formula & space group & system & theory & remark & result & experimental value \\
\hline
Zr4RuPt3Si4 & Pm & - & DFT-PBE & - & average volume per atom 16.5 Å3/atom & - \\
AlGaN$_{2}$ & P3m1, no. 156 & -3% biaxial strain in the (11-20) plane & HSE06@PBE & - & computed band gap E$_{g}$ 4.46 eV & - \\
wurtzite CuCl & - & - & PBE+D3(BJ) & doubtful: the result may have an error that comes from the set-up or the analysis & single-crystal elastic constant C44 8.12 GPa; Poisson's ratio from the Hill-averaged bulk and shear moduli 0.411; longitudinal acoustic velocity (polycrystalline average) 3.620 km/s; transverse elastic wave velocity in the polycrystal 1.408 km/s; Debye characteristic temperature from elastic data 178.1 K & CuCl (sphalerite, F-43m): Debye temperature = 240 K (300 K); CuCl (zincblende, F-43m): Poisson's ratio = 0.396 (Hill average from single-crystal stiffnesses, ultrasonic pulse), longitudinal speed of sound = 3.512 km/s (Hill average from single-crystal stiffnesses, ultrasonic pulse), transverse speed of sound = 1.456 km/s (Hill average from single-crystal stiffnesses, ultrasonic pulse) \\
Sr2PbSnO6 & Fm-3m & - & SevenNet-0 (machine-learned potential) & without LO-TO splitting & highest optical phonon frequency at Γ 744 cm-1 & - \\
HfTaSi & Pnma, no. 62 & - & DFT-PBE & - & electronic DOS in a window of about ±0.4 eV centered on the Fermi energy 0.500 states/eV per atom & - \\
SrZrC2I2 & Cm & +1.6% biaxial strain in the (001) plane & PBE+D3(BJ) & - & average volume per atom 24.8 Å3/atom & - \\
ZrPbSi2O8 & Pmmm & at 10 GPa & DFT-PBE & - & maximum distance from Pb to its first-shell neighbors 2.115 Å; volume change -4.814 % & - \\
TiAl3-type VPt$_{3}$ & - & -3% uniaxial strain along [110] & DFT-PBE & - & net magnetic moment μ 0.15 Bohr magnetons per atom & unstrained VPt3 (I4/mmm): saturation moment per atom = 0.025 μB (4.2 K, high-field magnetization to 150 kOe) \\
TaV$_{5}$CN$_{5}$ & P3m1, no. 156 & - & DFT (LDA) & - & computed band gap E$_{g}$ 0.00 eV & - \\
WGeSi & P4/mmm, no. 123 & - & DFT-r2SCAN & - & electronic DOS in a window of about ±0.2 eV centered on the Fermi energy 0.131 states/eV per atom & - \\
HfZrGe$_{2}$O$_{8}$ & I$\bar{4}$m2, no. 119 & - & DFT-PBE & - & hole effective mass (harmonic mean over directions) 2.314 m_e & - \\
Sc$_{4}$AlN$_{5}$ & C2/m, no. 12 & - & PET-MAD-S 1.6 (machine-learned potential) & - & lowest optical-branch frequency at the BZ center (negative for an imaginary mode) 212.2 cm-1 & - \\
cubic SrTiO3 & Pm-3m & +3% biaxial strain in the (001) plane, other dimensions held & DFT-PBEsol & without LO-TO splitting & highest optical phonon frequency at Γ 499 cm-1 & unstrained SrTiO3 (cubic perovskite, Pm-3m): highest zone-centre phonon = 546.1 cm⁻¹ (single crystal, 300 K, FTIR reflectivity) \\
WV7CN5 & Amm2 & +1.8% shear strain between [100] and [010] & DFT-r2SCAN & - & electronic DOS in a window of about ±0.4 eV centered on the Fermi energy 0.470 states/eV per atom; ΔE vs. the undeformed cell 2.142 meV per atom; τ 3.833 GPa & - \\
Ga$_{2}$PSb & Pmm2, no. 25 & - & WC & doubtful: it includes the strain energy of another functional's geometry & ΔE$_{f}$ -0.20 eV atom⁻¹ & - \\
B2 RuAl & - & - & MACE-MPA-0 (machine-learned potential) & - & bulk modulus B 190 GPa & bulk modulus = 208 GPa \\